Computed values

orthorhombic Lu$_2$TiO$_5$(0 0 1) surface (space group Cmcm), 15.4-Å-thick slab
functional: HSE
calculated lowest direct bandgap: 4.509 eV

monoclinic gallium monotelluride (space group C2/m), ultrathin sheet, thickness 1 layer
functional: PBEsol+D3
calculated lowest direct bandgap: 1.487 eV
expt.: GaTe (C2/m): band gap = 1.67 eV (nanostructure, 4 layers, room-temperature photoluminescence peak)

orthorhombic KInS(0 0 1) surface (space group Cmcm), 9.0-Å-thick slab
functional: HSE
calculated lowest direct bandgap: 1.774 eV

SnSSe (space group C2/m), sheet, 2 layers
functional: mTASK
calculated lowest direct bandgap: 1.915 eV

rhombohedral Sb$_2$STe$_2$ (space group R-3m), ultrathin sheet, layer count 2
functional: r2SCAN+rVV10
calculated lowest direct bandgap: 0.695 eV

trigonal SbSeCl (space group P3m1), ultrathin sheet, thickness 1 layer
functional: HSE12
calculated lowest direct bandgap: 2.562 eV

cubic RhSbS (space group P2$_1$3)
functional: r2SCAN+rVV10
calculated lowest direct bandgap: 1.429 eV

NiSe2 (space group P-3m1), sheet, 1 layer
functional: DFT-LDA
remark: doubtful: the gap is so narrow that the bands may be crossed or inverted
calculated lowest direct bandgap: 0.699 eV

orthorhombic ordered InP$_{0.2}$As$_{0.8}$(1 0 0) surface (space group Imm2), 8.5-Å-thick slab
functional: HSE03
calculated lowest direct bandgap: 1.414 eV

monoclinic Mg$_2$HfO$_4$(1 0 0) surface (space group C2/m), 5.3-Å-thick slab
functional: HISS+SOC
calculated lowest direct bandgap: 6.580 eV

monoclinic Y$_2$ScIn$_3$Se$_6$(0 1 0) surface (space group C2/m), 12.0-Å-thick slab
functional: HSE
calculated lowest direct bandgap: 1.701 eV

Sc2PAs (space group P63/mmc), (11-20) surface, 7.5 Å film
functional: HSE
calculated lowest direct bandgap: 0.901 eV

monoclinic ordered MoS$_{0.5}$SeTe$_{0.5}$ (space group Cm), ultrathin sheet, thickness 1 layer
functional: HISS
calculated lowest direct bandgap: 1.957 eV

orthorhombic barium magnesium tetrafluoride (space group Cmc2$_1$)
functional: HSE
calculated lowest direct bandgap: 9.229 eV
expt.: optical gap = 9.5 eV (absorption onset from transmission and excitation spectra)

InAl2P2As (space group I-4m2)
functional: GGA-PBEsol
calculated lowest direct bandgap: 1.682 eV

rhombohedral LiMgH$_3$(11-20) surface (space group R-3), 5.0-Å-thick slab
functional: HSE
calculated lowest direct bandgap: 3.979 eV

orthorhombic InSbSe$_3$ (space group Cmc2$_1$), ultrathin sheet, thickness 1 layer
functional: r2SCAN+D3(BJ)
calculated lowest direct bandgap: 1.239 eV
expt.: bulk InSbSe3 (Pnma): band gap = 0.92 eV (optical measurement)

monoclinic ordered In$_{0.5}$Ga$_{0.5}$S (space group Cm), ultrathin sheet, layer count 3
functional: HSE03
calculated lowest direct bandgap: 2.743 eV

tetragonal KLiCrO$_4$(1 0 0) surface (space group I-4), 8.3-Å-thick slab
functional: HSE
calculated lowest direct bandgap: 4.483 eV

trigonal ordered Cd$_{0.5}$Hg$_{0.5}$S$_{0.5}$Se$_{0.5}$(11-20) surface (space group P3m1), 6.3-Å-thick slab
functional: HSEsol
calculated lowest direct bandgap: 2.314 eV

InGa3PSb3 (space group P1), (010) surface, 8.5 Å film
functional: GGA-PBEsol
calculated lowest direct bandgap: 1.031 eV

InAlN2 (space group Pna21)
functional: GGA-PBEsol
calculated lowest direct bandgap: 1.592 eV
expt.: Al0.5In0.5N (alloy, wurtzite, P63mc): optical gap = 2.56 eV (film, sputtered on sapphire, degenerate n-type 10^20-10^21 cm-3, Burstein-Moss shifted)

tetragonal La$_2$Ni$_2$O$_5$(1 0 1) surface (space group P4$_2$/m), 8.3-Å-thick slab
functional: HISS+SOC
calculated lowest direct bandgap: 3.510 eV

wolframite-type gallium orthotantalate
functional: GGA-PBEsol
calculated lowest direct bandgap: 3.676 eV

monoclinic CsTaSBr$_4$(1 0 0) surface (space group C2), 16.9-Å-thick slab
functional: HSE
calculated lowest direct bandgap: 3.178 eV

monoclinic Li$_2$CaBr$_4$(1 1 0) surface (space group C2/m), 4.0-Å-thick slab
functional: HSE
calculated lowest direct bandgap: 5.442 eV

monoclinic silver metaborate(1 0 0) surface (space group C2/c), 8.7-Å-thick slab
functional: HSE
calculated lowest direct bandgap: 2.699 eV

monoclinic Ag$_2$CdSiS$_3$Te (space group Cm)
functional: HSE
calculated lowest direct bandgap: 1.743 eV
hole effective mass (harmonic mean over directions): 0.788 m0

monoclinic Sc$_3$MoN$_4$(0 1 0) surface (space group P2/c), 12.4-Å-thick slab
functional: HSE
calculated lowest direct bandgap: 0.300 eV

YInGaN$_3$, (100)-oriented film, thickness ≈ 11 Å, indices referred to the ordered cell
functional: HSE
calculated lowest direct bandgap: 2.556 eV

tetragonal ordered Sn$_{0.25}$Ge$_{0.75}$(1 1 0) surface (space group I-42d), 4.2 Å thick hydrogen-passivated film
functional: HSE
calculated lowest direct bandgap: 2.608 eV

tetragonal CaAgAsO$_4$ (space group I-4)
functional: rMS-RPBEl
calculated lowest direct bandgap: 2.219 eV